C6H9BrN2O6P2 (P-1): calculated and measured properties

Volume. Calculations give 10.71 Å³/atom with r²SCAN+rVV10. In the lab it is 10.99 Å³/atom (100 K, diffraction).